DFT results

Compound; Space group; Theory; Formation energy [eV/atom]; measured
InMgDy; P6̄2m; r2SCAN; -0.5; -
PdZr₃N; I4/mcm; r2SCAN+rVV10; -1.1; -
TlRuLu₂; P4/mmm; r2SCAN; -0.5; -
strontium hydride bromide (SrHBr); P4/nmm; rev-vdW-DF2; -1.5; -
ZnLi₂Sb; Fm3̄m; r2SCAN+rVV10; -0.4; -
OsSb₂Te; P2₁/c; r2SCAN+rVV10; -0.1; -
CsZrO(BO3); P-62m; r2SCAN; -3.0; -
PdRbCsC₂; Pmn2₁; r2SCAN+rVV10; 0.0; -
Ta₄Sn₄BaO₁₅; Cm; r2SCAN; -2.5; -
V₂BC; Cmcm; r2SCAN; -0.7; -
Pt3In5Bi; P3m1; r2SCAN+rVV10; -0.5; -
ordered Cs₁.₅K₀.₅Te; Cmcm; r2SCAN; -1.2; -
Ba3PbS4; Pm-3m; r2SCAN+rVV10; -2.0; -
LiScC₂N₄; C2/m; rev-vdW-DF2; -0.8; -
K3Ba2Bi3; I4cm; r2SCAN+rVV10; -0.8; -
BeAs; I-4m2; r2SCAN; -0.2; -
Ag₂Y; I4/mmm; r2SCAN+rVV10; -0.3; formation enthalpy -79.8 kJ/mol (high-temperature direct synthesis calorimetry)
AlZn₂SbSe₂; Imm2; HSE06; -0.7; -
Pd2Bi; I4/mmm; PBE; -0.2; -
scandium thiophosphate (ScPS₄); P1̄; r2SCAN+rVV10; -1.1; -
TcTi₄; I4/m; r2SCAN; -0.2; -
BeLi₂Si; R3m; r2SCAN; -0.2; -
YSiB; Pmmm; r2SCAN; -0.7; -
HfSb; Cmcm; r2SCAN; -0.6; -
Al₂Li₂SiS₆; Fdd2; r2SCAN; -1.2; -
CoNaCs₂F₆; Fm3̄m; r2SCAN+rVV10; -2.8; -
PbSrGeS₄; Ama2; PBEsol; -1.0; -
MgSeO4; Cmmm; r2SCAN; -1.3; MgSeO4 (phase not stated): formation enthalpy -968.51 kJ/mol (298 K)
TaReO6; R3; r2SCAN; -2.3; -
GaAg₂LaS₄; I222; HSE06; -1.1; -
AlEr₂Si₂; Immm; r2SCAN; -0.8; -
Sb2O3; P321; r2SCAN+rVV10; -1.3; Sb4O6 (solid I): formation enthalpy -1417.1 kJ/mol (298 K)